First-principles data

| Compound | Symmetry | System | Theory | Remark | Result | experimental value |
|---|---|---|---|---|---|---|
| cubic CsMgF3 | Pm-3m, no. 221 | - | DFT-LDA | - | static k value 7 | - |
| orthorhombic CoNi3B2 | Fmm2, no. 42 | - | PET-OMat-S (machine-learned potential) | - | lowest optical-branch frequency at the BZ center (negative for an imaginary mode) 132.2 cm^-1 | - |
| Sr2RuNbO6 | I4/m | -3% uniaxial strain along [110] | DFT (PBE) | - | magnetization M 0.1 μ_B/atom | - |
| 1T-TiSe2 | - | - | DFT-LDA | without LO-TO splitting | highest optical phonon frequency at Γ 306 cm^-1 | - |
| hexagonal LiInO2 | P63/mmc, no. 194 | - | DFT-LDA | - | atomic volume 13 Å^3/atom | - |
| cubic LaIn3 | Pm-3m, no. 221 | - | PBE+D3 | doubtful | density of states within about 0.2 eV of the Fermi energy 0.568 states/eV per atom; mean Fermi speed 4.660 10⁵ m/s | - |
| HfTiW2Si4 | Pmm2 | - | r2SCAN meta-GGA | - | formation energy from the elements -0.2 eV atom⁻¹ | - |
| Ba3AsBi | P63/mmc | - | DFT (PBE) | without LO-TO splitting | highest optical phonon frequency at Γ 196 cm^-1 | - |
| wurtzite BP | - | - | DFT (PBEsol) | - | B0 170 GPa | BP (F-43m): bulk modulus = 175 GPa (polycrystal, 298 K) |
| Sc5InN6 | Cmmm | -3% biaxial strain in the (001) plane, other dimensions held | DFT (PBEsol) | - | strain energy 36.75 meV per atom; average in-plane normal stress (+ tensile, − compressive) -18.46 GPa | - |
| monoclinic ZrNbRu2Si2 | Pm, no. 6 | (010)-plane biaxial strain: +2% | PET-OMat-S (machine-learned potential) | - | strain energy 9.631 meV per atom; average in-plane normal stress (+ tensile, − compressive) 4.711 GPa | - |
| tetragonal ordered Hf0.5Zr0.5GeO4 | P422, no. 89 | (001)-plane biaxial strain: -2.4% | DFT (PBEsol) | - | strain energy 18.22 meV per atom; average in-plane normal stress (+ tensile, − compressive) -12.01 GPa | - |
| tetragonal CuO | P42/mmc, no. 131 | - | DFT (PBE) | - | density of states within about 0.2 eV of the Fermi energy 0.560 states/eV per atom; mean Fermi speed 2.939 10⁵ m/s | - |
| cubic TlPbI3 | Pm-3m, no. 221 | external pressure of 4 GPa | rVV10 | - | atomic volume 43 Å^3/atom | TlPbI3 (Cmcm) at ambient pressure: volume = 40.81 Å³/atom (diffraction) |
| B4 MgO | - | - | PET-OMAD-S (machine-learned potential) | - | atomic volume 12 Å^3/atom | MgO (Fm-3m): volume = 9.33 Å³/atom (diffraction) |
| orthorhombic CsSrBr3 | Pnma, no. 62 | - | DFT (PBEsol) | - | a-axis length 8.410 Å; b-axis length 11.65 Å; cell length c 8.077 Å; density 3.862 g/cm³; mean nearest-neighbour distance 3.118 Å; shortest Br nearest-neighbour distance 2.992 Å | - |
| CuBi | P63/mmc | +3.6% uniaxial strain along [1-100], other dimensions held | DFT (PBEsol) | without LO-TO splitting | highest optical phonon frequency at Γ 197 cm^-1 | - |
| cubic ordered ZnSe0.25S0.75 | P-43m, no. 215 | - | revPBE+D3(BJ) | - | atomic volume 20 Å^3/atom | - |
| trigonal ordered In0.75Ga0.25Se0.75S0.25 | P3m1, no. 156 | (0001)-plane biaxial strain: +1.2% | PET-OMAD-S+D3(BJ) (machine-learned potential) | - | strain energy 2.053 meV per atom; average in-plane normal stress (+ tensile, − compressive) 1.051 GPa | - |
| hexagonal MoTiTe4 | P-6m2, no. 187 | - | DFT-LDA | doubtful: it includes the strain energy of another functional's geometry | formation energy from the elements -0.4 eV atom⁻¹ | - |
| monoclinic ZrGeSiO6 | P2, no. 3 | - | SCAN | - | formation energy from the elements -2.7 eV atom⁻¹ | - |
| orthorhombic PbSrCuO3 | Imm2, no. 44 | in the BaSrCuO3 lattice | DFT-LDA | - | mean nearest-neighbour distance 2.130 Å; mean Pb-site bond distance (CN = 7) 2.641 Å | - |
| trigonal Se | P3121, no. 152 | - | PBE+D3 | - | Hill shear modulus 14.40 GPa; Hill-averaged Young's modulus 34.67 GPa; elastic modulus C11 23.79 GPa; elastic modulus C12 6.27 GPa; elastic modulus C13 17.40 GPa | shear modulus = 6.46 GPa (gray), Young's modulus = 23.4 GPa (hexagonal, isotropic average of single-crystal elastic constants, ultrasonics), C11 = 18.6 GPa (trigonal, single crystal, 298 K), C12 = 7.1 GPa (hexagonal, single crystal, 300 K), C13 = 26.2 GPa (hexagonal, single crystal, 300 K) |
| 4H-SiC | - | - | DFT (PBE) | - | electron effective mass 0.36 m₀ | electron mass = 0.36 m_e (4H, conductivity) |